Calculated properties

Formula & Symmetry & System & measured & Functional & Result \\
\hline
HfVS₄ & - & two-dimensional structure, uniaxial strain ε_yy = -0.8%, y in-plane and ⊥ shortest lattice vector & - & LDA & net moment 0.14 μB/atom \\
γ-Si3N4 & Fd-3m & +3.6% shear strain between [001] and [110] & - & MACE-MPA-0+D3(BJ) (machine-learned potential) & energy relative to the unstrained cell 11.79 meV/atom; shear stress 12.49 GPa \\
HfMoN₂ & #164 & - & - & RPBE & lowest optical phonon at the zone centre (negative if imaginary) 139.3 cm⁻¹ \\
InAgTe₂ & #113 & biaxial ε_∥ = +4.5%, (100) plane & unstrained InAgTe2 (I-42d): volume = 33.02 Å³/atom (diffraction) & r2SCAN & volume 30.1 Å³/atom \\